Simulation summary

formula, symmetry, system, experiment, method, remark, result
Li2HfI6, R-3, -, -, rVV10, without LO-TO splitting, top zone-centre optical mode 229 1/cm
Hf2MoIn, P4/mmm, -, -, optB86b-vdW, -, volume 20 Å3/atom
VNi2Si3, "P-4m2, no. 115", -, -, r2SCAN, -, calculated E_gap 0.0 eV
SnZn3O, "Pm-3m, no. 221", -, -, PBEsol, -, calculated E_gap 0.0 eV
WH (tungsten monohydride), "P63/mmc, no. 194", ε_biax = -4.5% in the (0001) plane, -, HSE06, -, calculated E_gap 0.0 eV
Cu2MgGeTe4, I-4, -, -, PET-MAD-S 1.6 (machine-learned potential), -, arithmetic mean of the Voigt and Reuss shear moduli 18.89 GPa; E_VRH 50.13 GPa; second-order elastic constant C11 63.39 GPa; second-order elastic constant C12 40.21 GPa; second-order elastic constant C13 41.16 GPa; second-order elastic constant C33 63.42 GPa
GaIn3S6, "R3, no. 146", -, -, PBEsol, without LO-TO splitting, top zone-centre optical mode 341 1/cm
MgCN2 (magnesium cyanamide), "P63/mmc, no. 194", "[1-100], [0001] shear strain component = +4.5%", -, LDA, -, E(ε) − E(0) 0.287 meV/atom; shear stress 0.245 GPa
Be2TeO, "Cm, no. 8", -, -, DD-PBE0, -, calculated E_gap 3.2 eV
CdMg2CaO4, "Cmmm, no. 65", "+3% (001) biaxial strain, out-of-plane dimension fixed", -, DD-RSH-CAM, -, "calculated direct gap E_g,dir 5.445 eV"
WTa3Hf2C6, "P-3m1, no. 164", -, -, PBEsol, -, minimum optical phonon frequency ω_min at the Γ point (imaginary modes negative) 78.88 1/cm
AlSc3N, "Cmmm, no. 65", -, -, r2SCAN+D3(BJ)-ATM, -, volume 17 Å3/atom
BiSbSeTe2, C2/m, -, -, rVV10, -, volume 33 Å3/atom
zinc-blende gallium nitride, "F-43m, no. 216", under 3 GPa pressure, GaN (P63mc) at ambient pressure: volume 11.52 Å³/atom (diffraction), PBEsol, -, volume 11 Å3/atom
CoRhFeSi, "F-43m, no. 216", "ε_[001] = +2%, uniaxial", -, SCAN+rVV10, -, density of states within about 0.2 eV of the Fermi energy 0.639 states/eV per atom; mean carrier speed at the Fermi energy 3.664 10⁵ m/s; electron spin polarization in an energy window around E_F -49.75 %; highest spin moment of any atom 3.208 μB
IrHfLiSi, "F-43m, no. 216", -, -, PET-MAD-S 1.6+D3(BJ) (machine-learned potential), -, isotropic aggregate V_P 4.725 km s⁻¹; transverse sound velocity v_t of the polycrystalline aggregate 2.500 km s⁻¹; θ_D from the mean sound velocity 342.3 K
LiH, R3m, -, LiH (Fm-3m): volume 8.45 Å³/atom (diffraction), TPSSh, -, volume 8 Å3/atom
Al2InScO6, "P-3m1, no. 164", under 12 GPa pressure, -, PBEsol, -, volume 10 Å3/atom
Sn4SSe3, "R-3m, no. 166", "ε_[1-100] = -3.6%, uniaxial", -, LC-ωPBE+SOC, "doubtful: the cells may be in different spin or electronic states, so their differences needn't come from the stated change", volume 26 Å3/atom
MgCuAs, "P63mc, no. 186", -, -, HSE06, -, second-order elastic constant C44 12.55 GPa; VRH Poisson's ratio 0.292
MgRh3B, Amm2, -, -, MACE-MPA-0 (machine-learned potential), without LO-TO splitting, top zone-centre optical mode 552 1/cm
Ti3Ta3N4, "P4mm, no. 99", -, -, r2SCAN, -, bulk resistivity at room temperature 49 micro-ohm cm
Ta4Ti4SeS3, "I4mm, no. 107", -, -, r2SCAN+D3(BJ), -, volume 17 Å3/atom
NbTaGa2Ba2O10, "P-1, no. 2", ε_biax = -1.2% in the (001) plane, -, PBEsol, without LO-TO splitting, top zone-centre optical mode 876 1/cm
Mg4Nb2PdAu5, I4/mmm, -, -, r2SCAN, -, theoretical density 11.12 g/cm³; avg. NN distance r_NN 2.823 Å; lattice constant a 4.263 Å; c-axis length 22.58 Å; average bond length from Pd to its 12 closest atoms 2.864 Å; average bond length from Au to its 12 closest atoms 2.908 Å
Zn2AuCaSi, "I4mm, no. 107", "ε_[100] = -2.4%, uniaxial", -, HSE06, -, volume 19 Å3/atom
Sr2TeBr2, P-3m1, -, -, r2SCAN+rVV10, -, volume 35 Å3/atom
Ta4Zr2C3, P3m1, -, -, rev-vdW-DF2, -, calculated E_gap 0.0 eV
ScNa2O6Cl, "R-3, no. 148", -, -, SOGGA, -, bulk modulus 141 GPa
La2CCl2, "P-3m1, no. 164", -, -, SevenNet-l3i5+D3(BJ) (machine-learned potential), without LO-TO splitting, top zone-centre optical mode 392 1/cm
BiInScO2, "I4mm, no. 107", ε_biax = +1.2% in the (001) plane, -, MACE-MPA-0 (machine-learned potential), without LO-TO splitting, top zone-centre optical mode 515 1/cm
CaSrS6, "P-4, no. 81", -, -, PET-OMAD-S (machine-learned potential), -, volume 20 Å3/atom